DFT results

compound  symmetry  system  theory  cell volume per atom [Å^3/atom]  expt.
ordered Hg0.75Zn0.25Te  No. 65  -  DFT (r2SCAN)  28  -
CePbGa2O6  No. 155  uniaxial strain ε = -2.25% along [0001]  DFT (PBE)  12  -
TiGe  P4/nmm  -  MACE-MPA-0 (machine-learned potential)  16  -
SiGe  Pmma  -  DFT (PBE)  22  -
Ga3O4  No. 227  uniaxial strain ε = -0.8% along [001]  MACE-MPA-0 (machine-learned potential)  11  -
ordered PbSnSe0.5S0.5Te  No. 6  +0.5% equibiaxial strain in (001)  DFT (PBE)  31  -
BaSi2  P6/mmm  -  PET-MAD-S 1.6 (machine-learned potential)  25  volume = 26.87 Å³/atom (diffraction)
RuNi  No. 166  -  DFT (PBE)  12  -